How well do first-principles methods describe C9H9N3O2 (P-1)?

Volume. Calculations give 8.87 Å³/atom with r²SCAN+rVV10. In the lab it is 9.67 Å³/atom (294 K, diffraction) and 9.28 Å³/atom (298 K, diffraction).